DFT results

According to DFT-PBEsol, FeB-type YPt has a volume per atom of 21 A^3/atom.
At the DFT-r2SCAN level, Pd₆Cu₃Al (space group P2₁/m, No. 11) shows a volumetric mass density of 10.33 g/cm³, an energy relative to competing phases of 35 meV/atom, a cohesion energy of 4.31 eV/atom and a density of states at the Fermi energy of 0.29 per eV per atom.
According to DFT-r2SCAN, Ag₃Ta₄S₈ (space group P6₃mc, No. 186) has a volume per atom of 19 A^3/atom.
According to r²SCAN+rVV10, CsCuSnSe₃ (space group Cmcm, No. 63) has a volumetric mass density of 5.56 g/cm³, an energy relative to competing phases of 62 meV/atom, a cohesion energy of 3.42 eV/atom and a density of states at the Fermi energy of 0.36 per eV per atom.
At the r²SCAN+rVV10 level, LaInBi (space group P4/nmm, No. 129) shows a volumetric mass density of 7.92 g/cm³, a cohesion energy of 3.97 eV/atom and a density of states at the Fermi energy of 0.359 per eV per atom.
At the DFT-r2SCAN level, Cu₃MoAsSe₃(101̄0) (space group R3m, No. 160) (remark: may be polar) shows a surface energy γ of 0.7 J m⁻².
According to evGW0 from r²SCAN, Cs2GeF6 (space group Fm-3m) has a lowest direct quasiparticle bandgap at the evGW₀ level of 12.01 eV.
According to DFT-r2SCAN, Ho₃Cu₃AlSi₂(201) (space group Cmc2₁, No. 36) has a surface energy γ of 1.5 J m⁻².
At the r²SCAN+rVV10 level, CsW₂ReTe₃(001) (space group P2₁/m, No. 11) shows a surface energy γ of 0.3 J m⁻².
According to DFT-HSE06, CuScW2O8 (space group C2/c) has a computed bandgap energy of 1.9 eV.
At the DFT-r2SCAN level, LiLu₂CuSe₄ (space group Pmc2₁, No. 26) shows a volume per atom of 23 A^3/atom.
Experimentally, ZnGa2O4 (Fd-3m) has a density of 6.1544 g/cm³. At the DFT-r2SCAN level, spinel zinc gallate shows a volumetric mass density of 6.18 g/cm³, an energy relative to competing phases of -54 meV/atom and a cohesion energy of 4.66 eV/atom.
According to DFT-r2SCAN, ThCu₄Zn(111) (space group F4̄3m, No. 216) has a r2SCAN molecular adsorption energy of CH₄ of -0.15 eV.
According to r²SCAN+rVV10, Sr₄Sc₂O₆Te (space group I4/mmm, No. 139) has a volume per atom of 17 A^3/atom.
Experimentally, InGa3N4 (alloy, P63mc) has a band gap of 2.55 eV (film, 105 nm, 295 K, optical transmission). According to DFT-HSE06, InGa₃N₄ (space group P4̄3m, No. 215) has a computed direct band gap of 2.16 eV, a computed E_g (with SOC) of 2.15 eV, a volumetric mass density of 6.40 g/cm³ and an energy relative to competing phases of 74 meV/atom.
According to r²SCAN+rVV10, LiBaAl₃N₄(100) (space group P1̄, No. 2) has an ionization potential of 2.3 eV.